With SCAN, we obtain for NaSb (P4/mmm) an atomic volume of 25.3 Å^3/atom. In the lab, NaSb (P21/c) shows a volume of 29.80 Å³/atom (diffraction).
Calculations on Mo2Ru2CAs3 (P3m1) with r2SCAN yield a formation energy of 0.12 eV atom⁻¹.